Q: What does rev-vdW-DF2 give for Al2PCl [P-6m2, #187]?
A: The volume is 29.3 Å³ per atom.

Q: What does PET-OMat-S (machine-learned potential) give for HfV3Si8 [Amm2] (+1.5% uniaxial strain along [001])?
A: The volume is 14.0 Å³ per atom.

Q: What does LDA give for RuMoCN [P63mc]?
A: The volume is 9.9 Å³ per atom.

Task: estimate the GGA-PBEsol result for Ti8CN3 [C222, #21].
Answer: volume 12.5 Å³ per atom

Q: What does GGA-PBE give for La3MnNi2Si7 [Amm2, #38]?
A: The volume is 18.0 Å³ per atom.

Task: estimate the GGA-PBEsol result for Cd2MnS3 [Imm2, #44] (+2.25% uniaxial strain parallel to [010]).
Answer: volume 23.4 Å³ per atom

Q: What does optB88-vdW give for ZrCl [R-3m]?
A: The volume is 22.5 Å³ per atom.
Experiment gives it a volume of 22.37 Å³/atom (diffraction).

Q: What does GGA-PBEsol give for PdNiGeSi [Pm] (-3% uniaxial strain along [100])?
A: The volume is 13.8 Å³ per atom.

Task: estimate the PET-MAD-S 1.6+D3(BJ) (machine-learned potential) result for YIn2N3 [P-3m1, #164].
Answer: volume 13.0 Å³ per atom

Task: estimate the r²SCAN result for ScCu2 [P6/mmm, #191] (at 3 GPa).
Answer: volume 14.9 Å³ per atom

Task: estimate the PBE+D3 result for ordered Mg0.5Zn0.5O [R-3m, #166].
Answer: volume 9.7 Å³ per atom

Task: estimate the GGA-PBEsol result for Sn [P4/nmm, #129] (remark: doubtful: this method may have relaxed the cell to another structure than the given one).
Answer: volume 26.2 Å³ per atom
In experiments on Sn (I41/amd), the volume is 27.06 Å³/atom (298 K, diffraction).

Task: estimate the r²SCAN result for Pd8Pb3Si [P-6m2, #187] (at 4 GPa).
Answer: volume 16.8 Å³ per atom

Q: What does LDA give for Pd2NiSi6 [Immm, #71]?
A: The volume is 14.7 Å³ per atom.

Task: estimate the GGA-PBEsol result for RbKPtI6 [F-43m, #216] (+0.75% uniaxial strain parallel to [111]).
Answer: volume 38.2 Å³ per atom

Q: What does MACE-MPA-0 (machine-learned potential) give for InGaO3 [Cm, #8] (-3% biaxial strain parallel to (100))?
A: The volume is 12.4 Å³ per atom.
Experiment gives unstrained InGaO3 (P63/mmc) a volume of 11.42 Å³/atom (diffraction).